DFT results

compound & symmetry & system & measured & method & result \\
\hline
Cr$_{11}$Rb$_8$Cs$_2$Te$_{16}$ & #1 & - & - & r²SCAN & modulus of rigidity 7 GPa; Young's modulus (Y) 18 GPa \\
AlBa$_3$Sb$_3$ & #64 & - & - & Boltzmann equation in r2SCAN+rVV10 & proportion of κ$_L$ due to wave-like phonon tunnelling at room temperature (Boltzmann equation, r2SCAN) 11.34 %; κ$_L$ anisotropy (max/min) at room temperature from the r²SCAN phonon BTE 1.19; lattice thermal conductivity along the least conductive direction at room temperature (BTE, r2SCAN) 1.05 W/m-K; mean relative phonon linewidth at room temperature (BTE, r2SCAN) 1.39 %; r2SCAN BTE lattice thermal conductivity at room temperature, averaged over x, y and z 1.18 W/m-K; mean phonon thermal conductivity κ$_{ph}$ at room temperature and 20 nm grain size calculated using r2SCAN with van der Waals corrections 0.600 W/m-K \\
In5Ga2 & Ibam & - & - & r²SCAN & hyperbolic window width ΔE 0.00 eV; C* 0.0; lightness L* 96; CIELAB a* 0.00; color coordinate b* 0.0; lowest plasma energy ħω_p over all polarisations 6.33 eV \\
ZnPrRbS$_3$ & #63 & - & - & r2SCAN+rVV10 & B$_0$ 30 GPa \\
Al$_4$CuSc & #123 & - & - & r²SCAN & ρ$_{ph}$(300 K) along the most conductive axis 8.04 μΩ-cm; ratio of the largest to the smallest principal resistivity 2.75; phonon-limited resistivity at 77 K from the Ziman formula (r2SCAN) 1.09 μΩ-cm; temperature coefficient of resistivity (TCR) due to electron-phonon scattering at room temperature, calculated with r2SCAN 0.394 % per K; Drude momentum relaxation time at room temperature calculated with r²SCAN 20.2 fs; intraband plasma energy at the r2SCAN level 4.88 eV \\
NbScO$_4$ & #109 & - & NbScO4 (P2/c): optical gap 4.8 eV (from a fit with excitons, not a Tauc plot, at room temperature, by diffuse reflectance, on a powder) & HSE06 & calculated band gap E$_g$ 4.27 eV \\
Zr$_4$MgN$_6$ & #12 & - & - & HSE06 & static k value 58.0 \\
YbCu2Al & P63/mmc & (10-13) surface & - & r²SCAN & surface energy 1.25 J/m^2 \\
TcReW$_2$ & #225 & - & - & r²SCAN & ΔH$_f$ 0.05 eV per atom \\
CuBaK & #164 & - & - & r²SCAN & total magnetic moment per atom 0.00 μ_B/atom \\
TiPbBa$_2$O$_6$ & #26 & - & - & r²SCAN & splitting between the lowest and next conduction bands at the conduction band minimum 2.35 eV; smallest separation ΔE$_{min}$ to the next band for near-edge hole states 0.00 eV; hole effective mass in the lightest direction 1.60 m₀; maximum eigenvalue of the hole effective-mass tensor 3.33 m₀; abs(E$_v$↑ − E$_v$↓) 0.00 eV; splitting between the top two valence bands at the VBM 0.03 eV \\
kyanite (Al$_2$SiO$_5$) & - & - & band gap 9.4 eV (kyanite, 300 K, normal-incidence specular reflectance) & HSE06 & calculated band gap E$_g$ 7.70 eV \\
GaSc$_2$Cu$_3$O$_6$ & #193 & - & - & r2SCAN+U & ΔH$_f$ -2.29 eV per atom \\
Cs2CoReO6 & P1 & - & - & r2SCAN+U & ΔH$_f$ -1.78 eV per atom \\
ZrScN$_2$ & #123 & spin-orbit: if heavy & - & r²SCAN & r2SCAN square-wire resistivity ρ (w = 8 nm, T = 300 K, any SOC correction included) 19.8 μΩ-cm \\
HfBaN$_2$ & #129 & - & - & r²SCAN & B$_0$ 112 GPa \\
ScTbSe$_2$ & #166 & - & - & r²SCAN & B$_0$ 85 GPa \\
Hg$_3$Ba$_3$Sb$_4$ & #220 & - & - & r²SCAN & total magnetic moment per atom 0.00 μ_B/atom \\
MnGe$_2$O$_6$ & #136 & temperature: 300, grain: 20 & - & r²SCAN & four-phonon scattering rate of heat-carrying phonons normalized to their total rate at room temperature (Boltzmann equation, r2SCAN functional) 2.6 %; Λ at κ$_{cum}$/κ$_L$ = 0.5 (r2SCAN phonon BTE, 300 K) 87.8 nm \\
Bi$_4$Au$_3$Lu$_3$ & #220 & - & - & r2SCAN+rVV10 & calculated smallest valence-to-conduction band separation at the same k-point 0.68 eV \\
stannite Cu2CdGeSe4 & I-42m & - & density 5.45 g/cm³ (α, stannite type) & r²SCAN & density ρ 5.65 g cm⁻³; energy relative to competing phases 3 meV/atom; E$_{coh}$ 3.27 eV per atom \\
CdMg$_2$Cl$_6$ & #162 & - & - & HSE06+D3 & ΔH$_f$ -1.85 eV per atom \\
rock-salt ZnO & Fm-3m & - & ZnO (P63mc): band gap 3.4 eV & DD-RSH-CAM with spin-orbit coupling & calculated band gap E$_g$ 3.88 eV \\
BiCs$_2$Sb & #19 & - & - & Boltzmann equation in the hybrid HSE06 & wave-like tunneling fraction of κ$_L$ at room temperature from the Boltzmann transport equation with HSE06 36.85 %; HSE06 Boltzmann-transport lattice thermal conductivity anisotropy (highest/lowest direction) at room temperature 2.09; lowest directional lattice thermal conductivity at room temperature from the Boltzmann transport equation with HSE06 0.13 W/m-K; mean ratio of phonon linewidth to phonon frequency at room temperature from the Boltzmann equation with HSE06 force constants 6.20 %; orientation-averaged phonon thermal conductivity at room temperature calculated with the HSE06 hybrid functional 0.18 W/m-K \\